First-principles data

Within LDA, NbMo3 in P4/mmm, no. 123 is found to have a calculated electronic band gap of 0.00 eV. Within GW (G₀W₀@PBEsol), AlBP2 in P-4m2 is found to have a calculated electronic band gap of 1.32 eV. HfZr2CN2 in P-3m1 was studied in GGA-PBEsol, where its ρ0λ within the basal plane equals 8.516 10⁻¹⁶ Ω m², its ρ × λ parallel to the c axis equals 10.48 10⁻¹⁶ Ω m², its isotropic Poisson ratio (VRH) equals 0.222, its longitudinal sound speed in the polycrystalline material equals 7.281 km s⁻¹, its polycrystalline transverse sound velocity equals 4.350 km s⁻¹ and its θD from elastic constants equals 625.9 K. NbC in P-6m2 was studied in PBEsol+SOC, where its density of states within about 0.2 eV of the Fermi energy equals 0.807 states/eV per atom and its Fermi velocity averaged over the Fermi surface equals 3.691 10⁵ m/s. KO3Br in R3m (+3.6% biaxial strain in the (0001) plane) was studied in HSE06@PBE (remark: doubtful: the step to a band edge, which was taken from another method's bands, may not hold here), where its calculated electronic band gap equals 5.42 eV. HfWRuC in P-6m2, no. 187 was studied in PET-OMAD-S (machine-learned potential), where its bulk modulus B0 equals 249 GPa. NiGa2 in P-3m1, no. 164 (using the NiAl2 cell parameters) was studied in GGA-PBEsol, where its density of states within about 0.2 eV of the Fermi energy equals 0.406 states/eV per atom. Within GGA-PBEsol, HfZrTi2N4 in P4mm, no. 99 is found to have an E_f of -1.87 eV per atom. cubic BAs in F-43m was studied in GFN1-xTB (tight binding), where its mean atomic volume equals 13.1 Å³ per atom. Experimentally, BAs (F-43m) has a volume of 13.63 Å³/atom (diffraction). cesium auride in Pm-3m, no. 221 (+1% (001) biaxial strain) was studied in GGA-PBEsol, where its mean atomic volume equals 36.0 Å³ per atom. As measured, unstrained CsAu (Pm-3m) has a volume of 38.71 Å³/atom (diffraction). Within GGA-PBEsol, TiTaCN in P4/mmm, no. 123 is found to have a bulk modulus B0 of 321 GPa. Within GGA-PBEsol, PbS in P63/mmc is found to have a density ρ of 7.650 g/cm^3, a ⟨dNN⟩ of 2.967 Å, an a-axis lattice constant of 4.062 Å, a unit-cell parameter c of 7.269 Å and a shortest interatomic distance involving Pb of 2.967 Å. Measurements on PbS (rock salt, Fm-3m) find a density of 7.6 g/cm³ (300 K). Within LDA, B2 ScAg is found to have a density of states within about 0.4 eV of the Fermi energy of 1.027 states/eV per atom. Within r²SCAN+D3(BJ), Al3PAs2 in I-4m2, no. 119 is found to have a harmonic average of the effective mass of holes over crystal directions of 0.298 m0. Within SCAN, RuIr in P-6m2, no. 187 is found to have a density of states within about 0.2 eV of the Fermi energy of 0.812 states/eV per atom. Within revPBE, Sc2AlN3 in I4/mmm (+4.5% uniaxial strain along [001]) is found to have a mean atomic volume of 11.1 Å³ per atom.